Calculated properties

| Formula | Space group | Case | Functional | Volume per atom [Å³/atom] | observed |
|---|---|---|---|---|---|
| PbMnF4 | No. 88 | - | PBE+U | 16.0 | - |
| tantalum pentoxide | No. 139 | - | LDA | 18.5 | Ta2O5 (Pmmm): volume = 12.73 Å³/atom (diffraction) |
| TlGaNP | No. 160 | P = 3 GPa | r²SCAN+D3(BJ) | 17.2 | - |
| ordered InSe0.5S0.5 | No. 187 | under uniaxial strain of -1.5% in the [11-20] direction | PET-OMAD-S+D3(BJ) (machine-learned potential) | 25.9 | - |
| rock-salt SrTe | Fm-3m | -1.6% biaxial strain in the (001) plane | r2SCAN | 36.7 | - |
| lithium chloride | No. 186 | - | r2SCAN | 20.3 | LiCl (Fm-3m): volume = 17.00 Å³/atom (diffraction) |
| MgSnAs2 | R3m | +0.75% uniaxial strain along [11-20] | PET-MAD-S 1.6 (machine-learned potential) | 27.9 | - |
| VLiI2F | No. 10 | - | MACE-MPA-0 (machine-learned potential) | 27.0 | - |